First-principles data

YZnAsO (P4/nmm), (100) surface, 5.9 Å film
functional: LDA
remark: doubtful: it includes the strain energy of another functional's geometry
surface energy γ: 1.35 J/m^2

InGaAl6As8 (Imm2)
functional: r²SCAN
enthalpy of mixing ΔH<sub>mix</sub> from the Amm2 end members GaAl<sub>3</sub>As<sub>4</sub> and InAl<sub>3</sub>As<sub>4</sub>: 1.903 meV/atom

monoclinic ordered InP<sub>0.4</sub>As<sub>0.4</sub>Sb<sub>0.2</sub> (Cm), neutral indium vacancy (V<sub>In</sub>) (site 5 of 5), 30-atom host supercell
functional: PBE+D3(BJ)
remark: doubtful
total spin moment per cell: 0.492 μB
largest on-site spin moment: 0.062 μB

Sr2ZrTiO6 (I4/m), (100) surface, 8.4 Å film
functional: PBEsol
electron affinity χ: 3.11 eV

triclinic Al<sub>2</sub>GaPSbAs (P1)
functional: PBEsol+D3
remark: doubtful
electron effective mass m*: 0.35 m_0

tetragonal ordered Mg<sub>0.5</sub>Zn<sub>0.5</sub>O (P-4m2)
functional: PET-MAD-S 1.6 (machine-learned potential)
Voigt–Reuss–Hill shear modulus: 44.84 GPa
polycrystalline Young's modulus (Hill): 121.0 GPa
enthalpy of mixing ΔH<sub>mix</sub> from the F-43m end members ZnO and MgO: -6.073 meV/atom

orthorhombic CsI<sub>3</sub> (Pnma)
functional: HSE06
theoretical band gap: 2.77 eV
measured: band gap = 1.79 eV (single crystal)

monoclinic AlWN<sub>2</sub> (Cm)
functional: PET-OMat-S (machine-learned potential)
compression modulus: 281 GPa

trigonal NiCo<sub>2</sub>Si<sub>6</sub>(10-10) surface (P-3m1), 9.8 Å thick
functional: PBEsol
near-Fermi-level density of states (DOS, window half-width ≈ 0.2 eV): 0.380 states/eV per atom

trigonal InCuNi(11-20) surface (P3m1), 8.7 Å thick
functional: PBE
surface energy γ: 0.95 J/m^2

vacancy-ordered double perovskite Rb2TiCl6 (Fm-3m)
functional: SCAN
theoretical band gap: 2.48 eV

tetragonal SiS2 (I-42d), (110) surface, 10.0 Å film
functional: PBEsol+D3(BJ)
remark: doubtful: it includes the strain energy of another functional's geometry
surface energy γ: 0.84 J/m^2

orthorhombic MnP(001) surface (Pnma), 8.7 Å thick
functional: PBEsol
remark: doubtful
near-Fermi-level density of states (DOS, window half-width ≈ 0.2 eV): 1.293 states/eV per atom

zinc-blende BP(110) surface (F-43m), 11.3 Å thick
functional: PBE
surface energy γ: 1.96 J/m^2

monoclinic ZnCd<sub>2</sub>SSe<sub>2</sub>(010) surface (Cm), 6.3 Å thick
functional: PBE
ionisation energy: 5.75 eV

tetragonal NbH(001) surface (I4/mmm), 5.9 Å thick
functional: PBEsol
near-Fermi-level density of states (DOS, window half-width ≈ 0.2 eV): 0.993 states/eV per atom

hexagonal MoN(11-20) surface (P6<sub>3</sub>/mmc), 5.7 Å thick
functional: PBE
near-Fermi-level density of states (DOS, window half-width ≈ 0.2 eV): 0.599 states/eV per atom

monoclinic NiPtRu<sub>2</sub>(010) surface (C2/m), 8.1 Å thick
functional: PW91
near-Fermi-level density of states (DOS, window half-width ≈ 0.2 eV): 1.690 states/eV per atom

monoclinic Ga<sub>4</sub>InAlP<sub>4</sub>As<sub>2</sub> (Cm)
functional: PBEsol
crystal density: 4.415 g/cc
average nearest-neighbor distance: 2.387 Å
a-axis length: 6.839 Å
b-axis length: 11.86 Å
lattice parameter c: 6.838 Å
β (conventional cell): 109.7 deg

orthorhombic NbW<sub>2</sub>VS<sub>8</sub> (Pmm2)
functional: HSE06
largest on-site spin moment: 1.219 μB

Cu2GaAlO4 (P-3m1)
functional: PBEsol
a-axis length: 2.912 Å
lattice parameter c: 11.37 Å
crystal density: 5.726 g/cc
average nearest-neighbor distance: 1.875 Å
shortest interatomic contact: 1.848 Å

trigonal InScYN<sub>3</sub> (P3m1), indium-site lead (Pb<sub>In</sub>), 1-in-4 replacement
functional: r²SCAN
a-axis length: 3.360 Å
lattice parameter c: 8.107 Å
average bond length at the dopant site (6 nearest neighbors): 2.445 Å
relative change in volume per atom: 2.309 %

alpha-SnSe (Pnma)
functional: HSE06
remark: doubtful: the step to a band edge, which was taken from another method's bands, may not hold here
theoretical band gap: 1.10 eV
measured: band gap = 0.8 eV (orthorhombic layered (GeS type), single crystal, 300 K, optical reflectance)

trigonal ordered ZnS<sub>0.75</sub>Te<sub>0.25</sub> (P3m1)
functional: PET-OMat-S (machine-learned potential)
compression modulus: 58 GPa